## moganite (SiO₂), -1% uniaxial strain along [001]
PBEsol results
average volume per atom: 12.9 A^3/atom
observed: unstrained SiO2 (C2/c): volume 12.67 Å³/atom (298 K, diffraction)

## monoclinic ordered Hf₀.₅Ti₀.₅RuO₄ in P2/m, +2.4% uniaxial strain along [100]
PBE results
average volume per atom: 11.4 A^3/atom

## PtCu in P3m1
CHGNet 0.3.0 (machine-learned potential) results
average volume per atom: 14.0 A^3/atom

## tetragonal AlTaO₄ in P4̄m2, at 1.5 GPa
MACE-MPA-0 (machine-learned potential) results
average volume per atom: 10.1 A^3/atom
observed: AlTaO4 (C2/m) at ambient pressure: volume 11.73 Å³/atom (diffraction)

## Ge7Se6Te in C2/m, at 4.5 GPa
MACE-MPA-0 (machine-learned potential) results
average volume per atom: 21.8 A^3/atom

## orthorhombic ordered Cd₀.₄Zn₀.₆O in Imm2
SevenNet-l3i5 (machine-learned potential) results
average volume per atom: 14.1 A^3/atom

## orthorhombic ordered TaSi₀.₅Ge₀.₅ in Immm
r2SCAN results
average volume per atom: 16.2 A^3/atom

## orthorhombic WAl in Cmme
PBEsol results
average volume per atom: 15.6 A^3/atom

## trigonal MoSTe in P3̄m1, +3% biaxial strain in the (0001) plane
PET-OMAD-S+D3(BJ) (machine-learned potential) results
average volume per atom: 20.2 A^3/atom

## orthorhombic Fe₇Pd in Cmmm, +2% uniaxial strain along [100]
PBE results
average volume per atom: 12.3 A^3/atom

## monoclinic Au₂CuSn₃ in C2/m, -1.2% biaxial strain in the (100) plane
BLYP results
average volume per atom: 24.2 A^3/atom

## InGaSeTe in Ima2
PBE results
average volume per atom: 29.2 A^3/atom

## InGaAs2 in P3m1
PBEsol results
average volume per atom: 25.4 A^3/atom

## fcc In
CHGNet 0.3.0 (machine-learned potential) results
average volume per atom: 27.7 A^3/atom
observed: In (I4/mmm): volume 26.14 Å³/atom (diffraction)

## tetragonal Fe₂Co₂N in P4/mmm, -3.6% biaxial strain in the (001) plane
PBE results
average volume per atom: 10.0 A^3/atom

## h-TiAl₂, +1.5% biaxial strain in the (001) plane
PBE results
average volume per atom: 16.3 A^3/atom
observed: unstrained TiAl2 (Cmmm): volume 16.09 Å³/atom (diffraction)

## monoclinic ZnSn₂GeO₄ in Cm, -1.2% biaxial strain in the (100) plane
MACE-MPA-0 (machine-learned potential) results
average volume per atom: 16.6 A^3/atom

## cubic Mg₃NF₃ in Pm3̄m
PET-MAD-S 1.6 (machine-learned potential) results
average volume per atom: 10.6 A^3/atom
observed: volume 10.71 Å³/atom (diffraction)

## orthorhombic Hf₃V₂N₅ in Immm
PET-OMat-S (machine-learned potential) results
average volume per atom: 10.7 A^3/atom

## orthorhombic TaNb₅P₆ in Imm2, +2.4% biaxial strain in the (010) plane
PBE results
average volume per atom: 16.4 A^3/atom

## WC-type VN
vdW-DF-cx results
average volume per atom: 8.4 A^3/atom
observed: VN (Fm-3m): volume 8.82 Å³/atom (293 K, diffraction)

## tetragonal Sr₂NbSnO₆ in I4/m
PBEsol results
average volume per atom: 13.7 A^3/atom

## 2H-WSe₂
LDA results
average volume per atom: 19.6 A^3/atom
observed: volume 20.15 Å³/atom (diffraction)

## Zr3Hf5Si8 in Pmm2, at 2 GPa
MACE-MPA-0 (machine-learned potential) results
average volume per atom: 17.6 A^3/atom

## tetragonal RuCuAl₂ in P4/mmm
PBEsol results
average volume per atom: 13.1 A^3/atom

## tetragonal Ba₂MnTl₂O₆ in I4/mmm
PBE+U results
average volume per atom: 16.6 A^3/atom

## InGa3As3P in Amm2
PBEsol results
average volume per atom: 23.4 A^3/atom

## trigonal ordered Ga₀.₅Al₀.₅P₀.₅Sb₀.₅ in P3m1
rVV10 results
average volume per atom: 25.8 A^3/atom

## orthorhombic Nb₃CB₂ in Amm2
r2SCAN results
average volume per atom: 12.1 A^3/atom

## tetragonal MnFeNi₆ in P4/mmm, +1.2% biaxial strain in the (110) plane
MEAM (force field) results
average volume per atom: 11.4 A^3/atom

## trigonal RbAu₃Se₂ in P3̄m1
PET-OMat-S (machine-learned potential) results
average volume per atom: 32.2 A^3/atom
observed: volume 28.17 Å³/atom (diffraction)

## yavapaiite-type BaMoP₂O₈, +1% uniaxial strain along [001]
PBEsol results
average volume per atom: 14.3 A^3/atom
observed: unstrained BaMoP2O8 (C2/m): volume 14.06 Å³/atom (diffraction)